Computed values

1. rhombohedral Li2Si (#166), neutral antisite silicon on the lithium sublattice (Si(Li)) (13-fold site), supercell size: 24 atoms: GGA-PBEsol density of states within about 0.4 eV of the Fermi level 0.234 states/eV per atom
2. MnP-type PdGe (Pnma), (010) surface, 7.2 Å film: PET-OMat-S (machine-learned potential) surface energy 1.0 J/m2
3. Zr4CN3 (P2/m): r²SCAN lattice constant a 5.524 Å, lattice constant b 3.213 Å, lattice constant c 5.556 Å
4. orthorhombic ordered AlSb0.5As0.5 (#26): PET-OMAD-S (machine-learned potential) shear modulus (Hill average) 30.33 GPa, Young's modulus (Hill average) 77.43 GPa, highest zone-centre vibration of the computed cell 342.9 cm⁻¹, Poisson's ratio (Hill average) 0.276, Vickers hardness (empirical estimate) 4.580 GPa, longitudinal speed of sound in a polycrystal 4.937 km/s
5. Na2ReBr6, sheet: GGA-PBE largest spin moment on one atom 2.337 μB
6. zinc blende CdTe (#216): bond-order (force field) volume 34 Å³/atom; vs measured: volume = 34.01 Å³/atom (diffraction)
7. tetragonal ThMn2Ge2 (#139): SevenNet-l3i5 (machine-learned potential) energy of formation -0.5 eV/atom
8. Y4As2S3 (P-6m2), Hf substituting for Y (10-fold site), 1 in 12: PET-OMAD-S (machine-learned potential) substitution energy 1.3 eV
9. monoclinic Ga2Ge2O7 (#15): HSE06@PBE computed band gap 4.3 eV
10. rhombohedral InAlZnO4 (#160), (11-20)-oriented surface, 8.2 Å thick film: HSEsol computed band gap 3.1 eV
11. hexagonal Sc2SeTe2 (#187), neutral scandium self-interstitial (Sc(i)), 35-atom cell, μi = μi(pure element): GGA-PBE defect formation energy -0.8 eV
12. rhombohedral NiS (#166): PW91 density of states within about 0.4 eV of the Fermi level 0.673 states/eV per atom, largest spin moment on one atom 0.449 μB; vs measured: NiS (hexagonal, P63/mmc): ordered moment = 1.7 μB (for Ni, neutron diffraction)
13. zinc blende BP, (110)-oriented surface, 9.6 Å thick film: HSE06 computed band gap 1.2 eV; vs measured: bulk BP (zinc blende, F-43m): band gap = 2.0 eV
14. trigonal Ta3Nb2VN6 (#143), neutral niobium vacancy (Vac(Nb)) (6-fold site), 36-atom cell, μi = μi(pure element): GGA-PBEsol (remark: doubtful: it includes the strain energy of another functional's geometry) defect formation energy 5.1 eV
15. orthorhombic ordered Cs0.5Rb0.5AuSe (#38), (010)-oriented surface, 3.6 Å thick film: GGA-PBE ionization energy 3.8 eV
16. orthorhombic TiO2 (#62), (001)-oriented surface, 18.1 Å thick film: LDA electron affinity 4.5 eV; vs measured: TiO2 (phase not stated): electron affinity = 4.1 eV